DFT results

Within r²SCAN, Y2BiTh2O6 (I4/mmm) is found to have a least plasma energy over polarisations of 0.01 eV, a share of sunlight that a flat surface absorbs of 61 % and a transmittance of daylight through a film 200 nm thick of 55 %. Within r²SCAN, CsCu3S2 (P-3m1) is found to have a density of 3.93 g/cm³, an energy above competing phases of -36 meV/atom and a cohesive energy of 3.67 eV/atom. PdPtCuBe (P4/nmm) was studied in r²SCAN, where its phonon-limited resistivity at 300 K along the best direction equals 4.91 μΩ cm, its ratio of the highest to the lowest resistivity by direction equals 1.11, its phonon-limited resistivity at 77 K by Ziman's formula in r2SCAN equals 0.78 μΩ cm, its rise of the phonon-limited resistivity with temperature at 300 K in r2SCAN equals 0.381 % per K, its Drude lifetime of the electrons at 300 K in r2SCAN equals 24.9 fs and its plasma energy in r2SCAN equals 6.22 eV. Within r²SCAN, Mo5N6 (P63/mcm) (remark: only rough, in a semimetal) is found to have a ratio of the second-greatest to the greatest of the three principal plasma energies of 1. Within HSE06, monoclinic SnS (tin(II) sulfide) (P2$_{1}$/m) is found to have a calculated least direct gap of 1.24 eV. As measured, SnS (orthorhombic puckered-layer (Pmcn), Pnma) has a smallest direct gap of 1.28 eV (300 K, polarized reflection/transmission). Within phonons alone in PBEsol, at 300 K, tetragonal BaCoIrGe$_{2}$ (I$\bar{4}$m2) is found to have a mean free path of electrons at 300 K of 12.6 nm. Within r²SCAN, monoclinic Ca$_{3}$ErGa$_{2}$ (P2$_{1}$/m) is found to have a formation energy of -0.44 eV per atom. Within r²SCAN, CsICl (I4/mmm) is found to have an electronic permittivity of 3.25. Within PBEsol, harmonic, B2 PdAl (Pm$\bar{3}$m) is found to have a lowest optical phonon at Γ (negative if imaginary) by PBEsol of 238 cm⁻¹, a highest phonon at Γ without the LO shift by PBEsol of 238 cm⁻¹, a lowest phonon among the waves that double the cell (negative if imaginary) by PBEsol of 94 cm⁻¹, a frequency of the most imaginary phonon by PBEsol (negative, or 0 if there is none) of 0 cm⁻¹, a top of the phonon spectrum by PBEsol of 333 cm⁻¹ and a mean phonon frequency by PBEsol of 182 cm⁻¹. Within the Bethe-Salpeter equation (on r²SCAN's bands), orthorhombic LiCeNF$_{2}$ (Cmcm) is found to have a binding energy of the lowest singlet exciton by the Bethe-Salpeter equation of 0.669 eV, a height of the first bright exciton above the lowest singlet of 0.000 meV, a total oscillator strength of the first bright exciton of 0.67 per nm³, a best-polarised oscillator strength of the first bright exciton of 2.0 per nm³ and a height of the lowest singlet exciton above the lowest triplet of 102.8 meV. Within PBEsol, tetragonal Mg$_{2}$PdPt (I4/mmm) is found to have a net magnetic moment of 0.00 μB per atom. hexagonal BiTeCl (bismuth telluride chloride) (P6$_{3}$mc) was studied in vdW-DF3-opt2, where its net magnetic moment equals 0.00 μB per atom. Within r²SCAN, rhombohedral LiMg$_{2}$Tl$_{5}$ (R$\bar{3}$m) is found to have a volume of 25.6 Å³ per atom. trigonal CdSn$_{4}$Te$_{5}$ (P3m1) was studied in r²SCAN+rVV10, where its density equals 6.21 g/cm³, its energy above competing phases equals 12 meV/atom and its cohesive energy equals 3.09 eV/atom. Within r²SCAN, of the electrons alone, at long wavelengths, monoclinic Rb$_{2}$SnCl$_{4}$ (C2/m) is found to have a birefringence of 0.118 and a refractive index of 1.791. Within r²SCAN+rVV10, tetragonal BaCdSbF (P4/nmm) is found to have a share of the heat-carrying phonons' scattering that is by four-phonon collisions at 300 K by the Boltzmann equation in r2SCAN of 9 % and a lattice thermal conductivity in its best direction at 300 K by the Boltzmann equation in r2SCAN of 2.88 W/(m K).